r²SCAN gives Ti2TaGe2 in No. 127 a cell volume per atom of 16.0 Å^3/atom.
r²SCAN predicts that DyTi2Ir2 in No. 139 has a cell volume per atom of 19.1 Å^3/atom.
r2SCAN+U predicts that Li5Mn3Ti2O10 in No. 2 has a cell volume per atom of 9.6 Å^3/atom.
r²SCAN predicts that Ta4Ni2C in No. 227 has a cell volume per atom of 14.0 Å^3/atom.
r²SCAN gives MgRh2Si in No. 225 a cell volume per atom of 13.2 Å^3/atom.
r2SCAN+rVV10 predicts that Rb2NaTaSe4 in Fddd has a cell volume per atom of 34.6 Å^3/atom.
r²SCAN predicts that GaRuO4 in No. 65 has a cell volume per atom of 10.4 Å^3/atom.
r²SCAN gives GdAsO3 in No. 14 a cell volume per atom of 13.0 Å^3/atom.
r²SCAN gives YNiAl2 in No. 63 a cell volume per atom of 17.7 Å^3/atom.
r²SCAN predicts that YMoB4 in No. 55 has a cell volume per atom of 10.6 Å^3/atom. When it is measured, the volume is 10.51 Å³/atom (diffraction).
r2SCAN+rVV10 gives ZnAu2(CN)4 in No. 15 a cell volume per atom of 16.8 Å^3/atom. When ZnAu2(CN)4 (C2/c) is measured, the volume is 18.57 Å³/atom (293 K, diffraction).
r²SCAN gives LiCo5S8 in No. 216 (NM calculation) a cell volume per atom of 14.9 Å^3/atom.